Calculated properties

Calculations on CaWO4 (I41/a) with DFT (r2SCAN) yield a fixed-lattice temperature coefficient of the bandgap dE_g/dT around 300 K using r2SCAN phonons of -1.023 meV/K.
With DFT (r2SCAN), we obtain for ZrMoCr (Imma) an incompressibility of 148 GPa.
Calculations on CdPuO4 (Cmmm) with DFT (r2SCAN) yield a ρ of 8.34 g/cm3, an energy above the lowest-energy combination of other phases of -3 meV/atom and a cohesive energy of 4.83 eV/atom.
With DFT-PBEsol, we obtain for monoclinic sodium nickel dioxide a maximum atomic magnetic moment μ_max of 0.65 μ_B, a μ_0M of 0.00 T and an energy gain of the FM state over the most stable alternative spin configuration of -2 meV per magnetic atom. In experiments on it, the ordered moment is 1 μB (monoclinic Jahn-Teller distorted layered structure, powder, for Ni, neutron diffraction).
Calculations on C at an interstitial site (C_i) in anti-bixbyite trizinc dinitride with DFT (r2SCAN) (remark: may include the filling of a band) yield an E_b of one added C atom of -3.04 eV.
With DFT-PBEsol, we obtain for TiAsTe (Immm) a modulus of rigidity (G) of 74 GPa and a Young's modulus (Y) of 177 GPa.
With DFT (r2SCAN), we obtain for BaSr2Ag (Pnma) a modulus of rigidity (G) of 5 GPa and a Young's modulus (Y) of 14 GPa.
With r²SCAN+D4, we obtain for GeSiSe3 (C2/m) a V/N of 25.5 Å^3/atom.
With DFT (r2SCAN), we obtain for the Sr8Fe3N8(110) surface (C2/m) an electron work function of 2.18 eV.
With hybrid DFT (HSE06), we obtain for NiGeO3 (R-3) a calculated minimum direct energy gap of 4.95 eV, a calculated E_gap with SO coupling of 4.84 eV, a ρ of 6.21 g/cm3 and an energy above the lowest-energy combination of other phases of 25 meV/atom.
With DFT (r2SCAN), we obtain for Fe4CoAl2 (R3m) a ρ of 6.69 g/cm3, an energy above the lowest-energy combination of other phases of 57 meV/atom, a cohesive energy of 4.58 eV/atom and a Fermi-level density of states of 0.73 per eV per atom.
With r²SCAN+U, we obtain for Mg7ZnNi16O32 (I-42m) a V/N of 9.9 Å^3/atom.
With hybrid DFT (HSE06), we obtain for Ca2LuSbO6 (R-3) a calculated energy gap of 5.59 eV.
With DFT (r2SCAN), we obtain for YTa(AsO4)2(SO4) (Cc) an electronic part of the relative permittivity at the r²SCAN level of 2.86.
Calculations on Pr3Si6N11 (P4bm) with hybrid DFT (HSE06) (remark: 4f levels left out) yield a calculated energy gap of 4.06 eV.
Calculations on ZnAlPSe (R3m) with hybrid DFT (HSE06) yield a net magnetization of 0.00 μB/atom.
With hybrid DFT (HSE06), we obtain for Hf3ZrO8 (P-1) a calculated minimum direct energy gap of 5.58 eV.
Calculations on the Fe6AlGe(001) surface (P4/mmm) with DFT (r2SCAN) yield a specific surface energy of 2.06 J/m^2.
With DFT (r2SCAN), we obtain for Mn3CrS6 (R-3) a maximum atomic magnetic moment μ_max of 4.01 μ_B, a μ_0M of 0.96 T, an absolute spin polarisation at the Fermi level of 100 % and an energy gain of the FM state over the most stable alternative spin configuration of 5 meV per magnetic atom.
With r²SCAN+rVV10, we obtain for Ca3Ni8In4 (P63mc) an E_f of -0.27 eV/atom.
With DFT (r2SCAN), we obtain for the Cu2HfSn(20-23) surface (P63/mmc) a specific surface energy of 1.53 J/m^2.
Calculations on the Nb10Ge7(0001) surface (P-31m) with DFT (r2SCAN) yield a specific surface energy of 1.78 J/m^2.
Calculations on the Gd3YO6(21-31) surface (R-3) with r²SCAN+rVV10 yield a specific surface energy of 1.41 J/m^2.
Calculations on MgRuO4 (Cmmm) with DFT (r2SCAN) yield an incompressibility of 163 GPa.
Calculations on MgZnSe2 (Pmn21) (shells: Se 4p) with PBEsol-1/2 on Se 4p yield a Se(4p)-corrected PBEsol-1/2 electronic gap of 3.34 eV.
Calculations on Cu16Cd7Sn8WTe16S16 (Cm) with r²SCAN+rVV10 yield a ρ of 5.70 g/cm3, an energy above the lowest-energy combination of other phases of 109 meV/atom and a cohesive energy of 3.43 eV/atom.
With DFT (r2SCAN), we obtain for the YMgAl(10-10) surface (P-62m) (remark: on the YMgAl side of (10−10), with the saddle 0.28 eV below the gas) a r2SCAN H2(g) dissociative chemisorption barrier of 0 eV.
Calculations on wurtz-stannite CZSiS with hybrid DFT (HSE06) yield a calculated energy gap of 2.67 eV. As measured, it has a band gap of 3.04 eV (orthorhombic, wurtzite-derived).
With the study of doping limits (r²SCAN, against HSE06's band edges), we obtain for K2NaBP2 (C2/m) an n-type Fermi-level limit below E_C of 0.513 eV and a p-type pinning energy relative to the VBM of 0.10 eV.
With DFT (r2SCAN), we obtain for Ca2IrO4 (P-62m) (remark: the magnetic order is undecided) a maximum atomic magnetic moment μ_max of 0.45 μ_B, a μ_0M of 0.05 T, an absolute spin polarisation at the Fermi level of 41 % and an energy gain of the FM state over the most stable alternative spin configuration of -4 meV per magnetic atom.
Calculations on LiTl2Er2W4O16 (P1) with r²SCAN+U (remark: 4f moments left out; the magnetic order is undecided) yield a maximum atomic magnetic moment μ_max of 0.36 μ_B, a μ_0M of 0.04 T and an energy gain of the FM state over the most stable alternative spin configuration of 0.0 meV per magnetic atom.
With DFT (r2SCAN), we obtain for Y2Co3Ru3B4 (P6/mmm) a modulus of rigidity (G) of 123 GPa and a Young's modulus (Y) of 312 GPa.